Computed values

Formula & Space group & Case & Theory & Result & observed \\
\hline
tetragonal ordered Mg$_{0.5}$Zn$_{0.5}$Te & P-4m2, #115 & arsenic on the tellurium site (As$_{\mathrm{Te}}$), 1-in-16 replacement & PBE & unit-cell parameter a 4.449 angstrom; cell parameter along the c axis 6.366 angstrom; mean dopant-site bond length (CN = 4) 2.519 angstrom; per-atom volume change ΔV/V$_{0}$ -1.462 % & - \\
rhombohedral NaSe$_{2}$Y & R-3m, #166 & - & r2SCAN & unit-cell parameter a 4.131 angstrom; cell parameter along the c axis 20.78 angstrom; density ρ 4.377 g cm⁻³; average distance from each atom to its closest neighbor 2.911 angstrom; Se–neighbour distance averaged over the 6 closest atoms 2.949 angstrom & a = 4.118, c = 20.82 Å (α-NaFeO2 type, hexagonal axes) \\
SnSb2Te4 & R-3m & Br substituting for Te (6-fold site), 1 in 16 & rev-vdW-DF2 & unit-cell parameter a 4.388 angstrom; cell parameter along the c axis 41.23 angstrom; mean dopant-site bond length (CN = 6) 3.225 angstrom; per-atom volume change ΔV/V$_{0}$ 0.446 % & - \\
hexagonal ordered W$_{0.5}$Mo$_{0.5}$N & P6$_{3}$/mmc, #194 & - & PBEsol & unit-cell parameter a 2.837 angstrom; cell parameter along the c axis 11.37 angstrom & - \\
trigonal CGa$_{2}$S & P3m1, #156 & silicon on the gallium site (Si$_{\mathrm{Ga}}$) (3-fold site), (0001) biaxial strain ε$_{∥}$ = +2% (ordered-cell indexing), 1 of 18 sublattice sites & PBE & unit-cell parameter a 3.607 angstrom; cell parameter along the c axis 6.194 angstrom; mean dopant-site bond length (CN = 3) 1.952 angstrom; per-atom volume change ΔV/V$_{0}$ 0.118 % & - \\
trigonal Al$_{2}$GaP$_{3}$ & P3m1, #156 & - & PBEsol & unit-cell parameter a 3.862 angstrom; cell parameter along the c axis 9.456 angstrom & - \\
HfZrSi2O8 & I-4m2 & Al substituting for Si (site 1 of 2), 1 in 6 & PBEsol & unit-cell parameter a 6.597 angstrom; cell parameter along the c axis 6.027 angstrom; mean dopant-site bond length (CN = 4) 1.732 angstrom; per-atom volume change ΔV/V$_{0}$ 1.147 % & - \\
C$_{2}$La & - & film, in (001) orientation,, thickness t ≈ 13 Å & PBEsol & unit-cell parameter a 3.892 angstrom; average distance from each atom to its closest neighbor 1.709 angstrom; thickness between the outermost atoms 11.01 angstrom & - \\
tetragonal GaSb & I-4m2, #119 & - & PBE & unit-cell parameter a 5.538 angstrom; cell parameter along the c axis 3.132 angstrom; density ρ 6.620 g cm⁻³; average distance from each atom to its closest neighbor 2.878 angstrom; minimum atomic pair distance r$_{min}$ 2.878 angstrom & GaSb (F-43m): density 5.6137 g/cm³ (single crystal, 298 K) \\
trigonal Ge$_{3}$Si$_{2}$Sn$_{7}$ & P3m1, #156 & gallium on the tin site (Ga$_{\mathrm{Sn}}$) (site 5 of 7), 14.3% Ga doping & PBE & unit-cell parameter a 4.317 angstrom; cell parameter along the c axis 21.72 angstrom; mean dopant-site bond length (CN = 4) 2.667 angstrom; per-atom volume change ΔV/V$_{0}$ -4.072 % & - \\
pyrite-type As$_{2}$Pd & - & - & PBE & unit-cell parameter a 6.074 angstrom & a = 5.98 Å (pyrite) \\
rhombohedral ordered Ga$_{0.5}$Al$_{0.5}$Sb & R3m, #160 & zinc on the gallium site (Zn$_{\mathrm{Ga}}$), 1-in-7 replacement & PBE & unit-cell parameter a 4.385 angstrom; cell parameter along the c axis 21.64 angstrom; mean dopant-site bond length (CN = 4) 2.659 angstrom; per-atom volume change ΔV/V$_{0}$ -0.368 % & - \\
tetragonal ordered Al$_{0.5}$Ga$_{0.5}$P & P-4m2, #115 & - & PBE & unit-cell parameter a 3.895 angstrom; cell parameter along the c axis 5.502 angstrom & - \\
orthorhombic CrNa$_{2}$O$_{4}$ & Cmcm, #63 & - & PBEsol & unit-cell parameter a 5.855 angstrom; b-axis lattice constant 9.216 angstrom; cell parameter along the c axis 7.105 angstrom; density ρ 2.806 g cm⁻³; average distance from each atom to its closest neighbor 1.840 angstrom; Na–neighbour distance averaged over the 4 closest atoms 2.384 angstrom & a = 5.862, b = 9.251, c = 7.145 Å (diffraction, on the paper's own axes), density 2.7 g/cm³ \\
w-BN & - & carbon on the nitrogen site (C$_{\mathrm{N}}$), 1-in-18 replacement & PBEsol & unit-cell parameter a 2.547 angstrom; cell parameter along the c axis 4.222 angstrom; mean dopant-site bond length (CN = 4) 1.580 angstrom; per-atom volume change ΔV/V$_{0}$ 0.799 % & - \\
4H-CSi & P6$_{3}$mc, #186 & boron on the silicon site (B$_{\mathrm{Si}}$) (site 1 of 2), 1-in-16 replacement & PBEsol & unit-cell parameter a 3.059 angstrom; cell parameter along the c axis 10.01 angstrom; mean dopant-site bond length (CN = 4) 1.756 angstrom; per-atom volume change ΔV/V$_{0}$ -2.042 % & - \\